βII-lithium orthovanadate; PBE; length of lattice vector a: 6.349 Å; b: 5.473 Å; lattice constant c: 5.003 Å; vs experiment: a = 6.326, b = 5.446, c = 4.947 Å (diffraction, on the paper's own axes)
MnP-type palladium monosilicide (space group Pnma, No. 62); PBEsol; length of lattice vector a: 5.548 Å; b: 3.446 Å; lattice constant c: 6.092 Å; crystallographic density Dx: 7.671 g/cc; average distance from each atom to its closest neighbor: 2.432 Å; separation of the closest pair of atoms: 2.432 Å; vs experiment: a = 5.599, b = 3.381, c = 6.133 Å (diffraction, on the paper's own axes), density 7.69 g/cm³
Cu (copper), slab cut parallel to the (110) plane, about 11 Å thick; PBEsol; length of lattice vector a: 2.519 Å; b: 3.562 Å; average distance from each atom to its closest neighbor: 2.468 Å; thickness between the outermost atoms: 9.883 Å
Ag-Cu-Al compound Ag4Cu3Al (space group Pmm2, No. 25), Cd substitutional on Ag (CdAg) (next to 10 Ag and 2 Cu), 12.5% Cd; PBEsol; length of lattice vector a: 2.819 Å; b: 8.815 Å; lattice constant c: 4.729 Å; mean dopant-site bond length (CN = 12): 2.807 Å; atomic volume change ΔΩ/Ω0: 1.159 %
ordered Mg0.75Zn0.25F2 (space group Pmmm, No. 47); PBE; length of lattice vector a: 3.113 Å; b: 6.673 Å; lattice constant c: 6.687 Å
Ti-Ta-Al compound TiTaAl2 (space group Cmmm, No. 65); PBEsol; length of lattice vector a: 5.595 Å; b: 8.172 Å; lattice constant c: 2.806 Å
ZrSnSSe3 (space group Cm, No. 8), Hf substitutional on Zr (HfZr) (site 2 of 2), 1 in 6; PBE+D3(BJ); length of lattice vector a: 13.74 Å; b: 3.755 Å; lattice constant c: 13.05 Å; mean dopant-site bond length (CN = 6): 2.630 Å; atomic volume change ΔΩ/Ω0: -0.037 %
YLuSe2F2 (space group R-3m), Ca substituting for Lu, 1 in 4; PBE; length of lattice vector a: 4.037 Å; lattice constant c: 26.97 Å; mean dopant-site bond length (CN = 6): 2.899 Å; atomic volume change ΔΩ/Ω0: 0.785 %
ordered Hf0.75Zr0.25O2 (space group P-4m2, No. 115); r2SCAN; length of lattice vector a: 3.571 Å; lattice constant c: 10.37 Å
ScCuSi (scandium copper silicide) (space group P-62m, No. 189), As substitutional on Si (AsSi) (next to 6 Cu and 3 Sc), 1 in 9; PBE; length of lattice vector a: 6.448 Å; lattice constant c: 3.953 Å; mean dopant-site bond length (CN = 9): 2.656 Å; atomic volume change ΔΩ/Ω0: 0.821 %
AgP2BiSe6, sheet; PBE; length of lattice vector a: 6.748 Å; thickness between the outermost atoms: 3.585 Å
γ-lithium beryllium silicate, F substitutional on O (FO) (site 1 of 2), 12.5% F; PBEsol; length of lattice vector a: 7.000 Å; b: 7.169 Å; lattice constant c: 6.135 Å; mean dopant-site bond length (CN = 2): 1.688 Å; atomic volume change ΔΩ/Ω0: 5.632 %
TiMoTe4 (titanium molybdenum telluride) (space group P-6m2, No. 187); rev-vdW-DF2; length of lattice vector a: 3.623 Å; lattice constant c: 13.77 Å
Mo-Ru compound MoRu3 (space group P63/mmc, No. 194); r2SCAN; length of lattice vector a: 5.461 Å; lattice constant c: 4.328 Å
ordered Zn0.5Hg0.5S0.5Se0.5 (space group P3m1, No. 156); PBE; length of lattice vector a: 4.136 Å; lattice constant c: 6.801 Å; crystallographic density Dx: 6.214 g/cc; average distance from each atom to its closest neighbor: 2.449 Å; separation of the closest pair of atoms: 2.348 Å
Ru (space group Fm-3m); PBEsol; length of lattice vector a: 3.767 Å
Bi2RuFeO6 (bismuth ruthenium iron oxide) (space group R3, No. 146), Cd substitutional on Ru (CdRu), 1 in 4; PBE (remark: not the ground state; doubtful); length of lattice vector a: 5.710 Å; lattice constant c: 14.23 Å; mean dopant-site bond length (CN = 6): 2.314 Å; atomic volume change ΔΩ/Ω0: 4.372 %
HfNbCN (space group R3m), Zr substituting for Nb, 1 in 7; r2SCAN; length of lattice vector a: 3.196 Å; lattice constant c: 15.79 Å; mean dopant-site bond length (CN = 6): 2.279 Å; atomic volume change ΔΩ/Ω0: 1.069 %
La-Ni compound La7Ni3 (space group P63mc, No. 186); PBE; length of lattice vector a: 10.11 Å; lattice constant c: 6.486 Å; vs experiment: a = 10.143, c = 6.468 Å (polycrystal, 295 K, powder X-ray diffraction)
Cs2PtC2 (cesium platinum carbide) (space group P-3m1, No. 164), Au substitutional on Pt (AuPt), 1 in 6; PBEsol; length of lattice vector a: 5.611 Å; lattice constant c: 5.210 Å; mean dopant-site bond length (CN = 2): 1.976 Å; atomic volume change ΔΩ/Ω0: 0.851 %
Co-Pt-Cu compound CoPtCu (space group P3m1, No. 156); PBEsol; length of lattice vector a: 2.639 Å; lattice constant c: 6.266 Å
2H-silicon carbide (space group P63mc, No. 186), Al substitutional on Si (AlSi), 1 in 18; PBE; length of lattice vector a: 3.099 Å; lattice constant c: 5.098 Å; mean dopant-site bond length (CN = 4): 1.993 Å; atomic volume change ΔΩ/Ω0: 0.915 %
WSeTe (space group P63mc, No. 186); r²SCAN+D3(BJ); length of lattice vector a: 3.414 Å; lattice constant c: 13.57 Å
ZrS3 (zirconium trisulfide), isolated sheet; PBEsol; length of lattice vector a: 3.602 Å; b: 5.079 Å; average distance from each atom to its closest neighbor: 2.336 Å; thickness between the outermost atoms: 5.860 Å; average distance between Zr and its 8 nearest neighbours: 2.619 Å
Mg2SiO4 (space group Fd-3m), Cu substituting for Mg, 1 in 16; PBE; length of lattice vector a: 8.154 Å; mean dopant-site bond length (CN = 6): 2.120 Å; atomic volume change ΔΩ/Ω0: 0.172 %
ordered Al1.5Ga0.5O3 (space group R3, No. 146), Zn substitutional on Al (ZnAl) (site 3 of 3), 1 in 12; PBEsol; length of lattice vector a: 4.853 Å; lattice constant c: 13.19 Å; mean dopant-site bond length (CN = 6): 2.047 Å; atomic volume change ΔΩ/Ω0: 1.342 %
C1b AuMnSn; PBEsol; length of lattice vector a: 6.262 Å; vs experiment: a = 6.333 Å (powder X-ray diffraction)
Zn4S3Se (space group Amm2); PBEsol; length of lattice vector a: 3.838 Å; b: 7.680 Å; lattice constant c: 10.86 Å; crystallographic density Dx: 4.532 g/cc; average distance from each atom to its closest neighbor: 2.334 Å; average distance between S and its 4 nearest neighbours: 2.332 Å
InSb (indium antimonide), slab cut parallel to the (110) plane, about 9 Å thick; PBEsol; length of lattice vector a: 4.594 Å; b: 6.497 Å; average distance from each atom to its closest neighbor: 2.811 Å; thickness between the outermost atoms: 7.588 Å
Sn2GeSeTe2 (space group P3m1, No. 156), Bi substitutional on Sn (BiSn) (3-fold site), 1 in 8; r2SCAN; length of lattice vector a: 4.312 Å; lattice constant c: 11.15 Å; mean dopant-site bond length (CN = 3): 2.862 Å; atomic volume change ΔΩ/Ω0: 0.549 %
Al6Se5S (space group Cm, No. 8); PBE+D3(BJ); length of lattice vector a: 16.34 Å; b: 3.703 Å; lattice constant c: 11.78 Å
blue gold (AuIn2); r2SCAN; length of lattice vector a: 6.572 Å; crystallographic density Dx: 9.982 g/cc; average distance from each atom to its closest neighbor: 2.846 Å; separation of the closest pair of atoms: 2.846 Å; vs experiment: a = 6.5 Å (C1 (fluorite or antifluorite type)), density 10.3 g/cm³